Compound, Space group, Case, expt., Theory, Remark, Mean atomic volume [Å^3/atom]
C10H8Cl2CuI2N2, P-1, +0.5% uniaxial strain along [100], "unstrained C10H8Cl2CuI2N2 (P-1): volume 13.66 Å³/atom (120 K, diffraction)", rVV10, -, 13.4
B2 ruthenium aluminide, Pm-3m, (110) in-plane biaxial strain of +1.6%, unstrained RuAl (Pm-3m): volume 13.39 Å³/atom (diffraction), DFT-LDA, -, 13.2
Sc4NiPd2Zn, R-3m, -, -, DFT (PBEsol), -, 17.1
Cs2NiH5, P4/mmm, -, -, HSE06 hybrid DFT, -, 19.2
Sr4PdCuZn2, P-6m2, -, -, r2SCAN+D3(BJ), -, 32.4
Sn3Ge12Pb, P3m1, -, -, MACE-MPA-0 (machine-learned potential), -, 26.6
LiSr2AuO4, P4/mmm, -1% biaxial strain in the (001) plane, -, SevenNet-0 (machine-learned potential), -, 14.2
Cd2HfTiO6, R3, -1.5% axial strain in the [0001] direction, -, DFT (PBEsol), -, 12.3
CaAg6Sb2, P4/mmm, -, -, r2SCAN+SOC, -, 21.6
Ba2CuFeO3S, P4/nmm, -3.6% biaxial strain in the (100) plane, -, DFT (PBEsol), -, 15.3
Nb2MnFeIr2Al2, P-4m2, -, -, DFT (PBEsol), -, 13.9
Pb2P2O5, Immm, -, -, SevenNet-l3i5 (machine-learned potential), -, 20.1
BaSrCa2P2O, I4mm, -, -, MACE-MPA-0+D3(BJ) (machine-learned potential), -, 24.1
Nb5Se4, I4/m, -, -, r2SCAN meta-GGA, -, 19.0
Ni5AgCu4Sn2, Cm, -, -, r2SCAN meta-GGA, -, 12.9
Mg2Cd3S5, I-4m2, -, -, rSCAN, -, 24.2
Rb4TlH5, R-3m, -, -, HSE06 hybrid DFT, -, 25.7
Co2PtNi, Pmma, at p = 8 GPa, -, EAM (force field), -, 11.3
MgIn2SiN4, I-42m, -, -, r2SCAN meta-GGA, -, 12.9
Cr3Ru, Cmcm, -, -, DFT (PBEsol), doubtful, 11.9
HfTaSnS6, Cm, -, -, rVV10, -, 22.5
CdHgSe2, R3m, -, -, r2SCAN meta-GGA, -, 29.3
VMoS4, C2/m, -, -, r2SCAN+D3(BJ), -, 17.2
MgPb3S3Se, R3m, +4.5% biaxial strain in the (0001) plane, -, DFT (PBEsol), -, 25.3
CdMn2SSe2, Imm2, -, -, DFT (PBEsol), not the ground state, 24.6
Au8Zn2Al, C2/m, -, -, HSE06 hybrid DFT, -, 16.7
β-WSnO4, -, -, WSnO4 (Pnna): volume 13.65 Å³/atom (diffraction), DFT (PBEsol), -, 16.1
MgFePd6, Fmm2, -, -, PET-OMat-S (machine-learned potential), -, 15.2
hcp copper, -, -, Cu (Fm-3m): volume 11.83 Å³/atom (diffraction), HSE06 hybrid DFT, -, 12.0
Al2Ge3, Fmmm, -, -, optB86b-vdW, -, 18.2
MnFeCoNi5, Amm2, -, -, MACE-MPA-0 (machine-learned potential), -, 11.3
Zr5TiGa2C2, Amm2, -, -, r2SCAN+SOC, -, 17.3